Hf2Si (space group I4/mcm, no. 140)
functional: hybrid DFT (HSE06)
calculated band gap: 0.00 eV

LaSTe3Tl2Y (space group Pm, no. 6)
functional: hybrid DFT (HSE06)
calculated band gap: 1.61 eV

AsCo2SiY (space group I4mm, no. 107), in the YCo2SiP lattice
functional: PBEsol+DMFT
calculated band gap: 0.00 eV

YZnSbO (space group P4/nmm)
functional: evGW0@r²SCAN
calculated band gap: 0.94 eV

S2Sn (space group Fd-3m, no. 227), -2.4% axial strain in the [001] direction
functional: hybrid DFT (HSE06)
calculated band gap: 2.02 eV
experiment: unstrained S2Sn (hexagonal, P-3m1): band gap 2.3 eV

SrLa2AlC (space group P4/mmm), on the lattice of SrLa2AlO
functional: optB86b-vdW
calculated band gap: 0.00 eV

Cd2Hg3Te5 (space group R3m, no. 160)
functional: r²SCAN+SOC
calculated band gap: 0.00 eV

Mo2RhV3 (space group P4/mmm, no. 123), in the Ta3Mo2Rh lattice
functional: HSEsol+SOC
calculated band gap: 0.00 eV

Au2TiZn (space group P4/mmm, no. 123), in the ScAu2Zn lattice
functional: HISS
calculated band gap: 0.00 eV

CaCuO2 (space group P4/mmm), +0.75% uniaxial strain along [110]
functional: DFT (LDA)
calculated band gap: 0.00 eV
experiment: unstrained CaCuO2 (P4/mmm): band gap 1.5 eV

BaCuLaSe3 (space group Cmcm, no. 63)
functional: PBEsol0
calculated band gap: 2.56 eV

gamma-N4Si3 (space group Fd-3m, no. 227), +2.4% axial strain in the [001] direction
functional: hybrid DFT (HSE06)
calculated band gap: 4.54 eV
experiment: unstrained N4Si3 (cubic spinel, Fd-3m): band gap 4.8 eV (powder, soft X-ray absorption and emission spectroscopy)

AlIn3P3Sb (space group R3m, no. 160)
functional: AM05
calculated band gap: 0.00 eV

Cu3Zr (space group P6_3/mmc, no. 194)
functional: hybrid DFT (HSE06)
calculated band gap: 0.00 eV

1T-S2Ta (space group P-3m1, no. 164), +3.6% axial strain in the [11-20] direction
functional: HSE06+D3(BJ)
calculated band gap: 0.00 eV

CdCl6KRbSn (space group R3, no. 146)
functional: hybrid DFT (HSE06)
calculated band gap: 3.09 eV

MgSeTe2Zn2 (space group Imm2, no. 44)
functional: AM05
calculated band gap: 1.57 eV

As2B5N2P (space group Cm, no. 8)
functional: hybrid DFT (HSE06)
calculated band gap: 1.43 eV

Al3BGaP5 (space group R3m, no. 160), +2% (0001) biaxial strain
functional: DFT-PBEsol
calculated band gap: 0.77 eV

Al4GaInP2Sb4 (space group Cm, no. 8)
functional: hybrid DFT (HSE06)
calculated band gap: 1.37 eV

NbSe7TeW3 (space group P3m1, no. 156)
functional: HSE06+D3(BJ)
calculated band gap: 0.00 eV

Cs2Y2MgCdSe6 (space group Amm2)
functional: hybrid DFT (HSE06)
calculated band gap: 3.32 eV

Ga2S3 (space group Imm2, no. 44), +0.5% (001) biaxial strain
functional: B1WC
calculated band gap: 2.52 eV
experiment: unstrained Ga2S3 (α, monoclinic, Cc): optical gap 3.44 eV

N3NbTiZr (space group P6_322, no. 182)
functional: HISS
calculated band gap: 0.00 eV

Cs2PbBr2ClI (space group I4mm)
functional: TASK
calculated band gap: 3.53 eV

SiSn (space group Cm, no. 8)
functional: HISS
calculated band gap: 1.08 eV

Ga2MgN4Si (space group I-42m, no. 121), 9 GPa
functional: DD-r²SCANH
calculated band gap: 5.36 eV

V3S2 (space group I4/mmm), at 6 GPa
functional: vdW-DF-cx
calculated band gap: 0.00 eV

Ge4S4SeSn2Te (space group Cm, no. 8), -1% (001) biaxial strain
functional: DFT (r2SCAN)
remark: doubtful: it relaxed to a cell whose proportions differ from the given one's by over 8%
calculated band gap: 0.16 eV

Al6NbTa (space group C2/m, no. 12)
functional: DFT (r2SCAN)
calculated band gap: 0.00 eV

CdGeAsP (space group I212121)
functional: hybrid DFT (HSE06)
calculated band gap: 1.06 eV

AsNb4P3 (space group C2, no. 5)
functional: hybrid DFT (HSE06)
calculated band gap: 0.00 eV